Simulation summary

ordered W$_{0.25}$Mo$_{0.75}$Se$_{2}$ in P$\bar{6}$m2 by optB86b-vdW => computed max. energy gap near E$_{F}$ 0.839 eV, computed E$_{LUMO}$ − E$_{HOMO}$ 0.839 eV
Ag$_{3}$AsS$_{4}$ in Pmn2$_{1}$ by HSE06 => a 7.920 angstrom, lattice constant b 6.992 angstrom, cell parameter along the c axis 6.661 angstrom; vs expt.: a = 7.801, b = 6.973, c = 6.567 Å (diffraction, on the paper's own axes)
Ca$_{2}$TeO$_{5}$ in C2/c, neutral Te$_\text{Ca}$, 32-atom supercell, elemental reference states by BEEF-vdW (remark: doubtful: it includes the strain energy of another functional's geometry) => energy of formation 6.59 eV
MgZnSi$_{2}$O$_{6}$ in C2/c by PBEsol => V/N 10.9 Å³/atom
alpha-TeO2 in P41212, H substituting for O, 1 in 16 by optPBE-vdW (remark: doubtful: it includes the strain energy of another functional's geometry) => substitutional energy 3.48 eV
Ga$_{3}$BN$_{4}$ in P$\bar{4}$3m by PBEsol => mixing enthalpy with respect to F$\bar{4}$3m GaN and F$\bar{4}$3m BN 191.4 meV per atom
Sr$_{2}$IrPtSi$_{2}$ in P$\bar{4}$m2 by PBEsol => V/N 23.0 Å³/atom
CaFeB in P4/nmm, neutral Ca$_\text{i}$, 24-atom supercell, elemental reference states by r2SCAN => energy of formation 3.13 eV